C6H10Cl2N2 (C2/c): calculated and measured properties

Volume. Calculations give 10.09 Å³/atom with r²SCAN+rVV10. In the lab it is 10.42 Å³/atom (100 K, diffraction).